First-principles data

- In2PAs (P-4m2): PBE+D2 (remark: doubtful: it includes the strain energy of another functional's geometry) energy of formation 0.0 eV per atom
- ReCoNiAl (P4mm): SevenNet-l3i5 (machine-learned potential) energy of formation -0.2 eV per atom
- MgSnZn2O4 (P3m1): SevenNet-l3i5 (machine-learned potential) energy of formation -1.6 eV per atom
- ZrNiSi2 (P4/mmm): PBEsol energy of formation -0.6 eV per atom
- HfSnS4 (Imma): SCAN (remark: doubtful: it includes the strain energy of another functional's geometry) energy of formation -1.1 eV per atom
- Mg2Ta2VO8 (C2/c): PBE+U energy of formation -3.1 eV per atom
- GeSnSe2 (Pma2): rev-vdW-DF2 energy of formation -0.3 eV per atom
- TiBrCl (Imma): LDA (remark: doubtful: it includes the strain energy of another functional's geometry) energy of formation -1.3 eV per atom
- palladium sulfide (P63/mmc): PBE energy of formation -0.2 eV per atom [observed: PdS (P42/m): formation enthalpy -75 kJ/mol (298 K, thermochemical tables)]
- ordered GaTa0.5Nb0.5O4 (I-4m2): LDA energy of formation -2.7 eV per atom
- Ti2NbVSi8 (C222): rev-vdW-DF2 energy of formation -0.5 eV per atom
- calcium disilicide (I4/mmm): PET-MAD-S 1.6 (machine-learned potential) energy of formation -0.1 eV per atom [observed: CaSi2 (6-layer polytype, R-3m): formation enthalpy -113.4 kJ/mol (powder, 298 K, Knudsen effusion mass spectrometry and microbalance)]
- ordered WSe1.5Te0.5, free-standing 2D crystal: LDA (remark: doubtful: it includes the strain energy of another functional's geometry) energy of formation -0.4 eV per atom
- BiSbSe3 (Cm): PBE+D3(BJ) energy of formation -0.3 eV per atom
- Ho2NiS4 (Pnma): PBE energy of formation -1.7 eV per atom
- IrPdCo2Ge4 (Pm): PET-OMat-S (machine-learned potential) energy of formation -0.3 eV per atom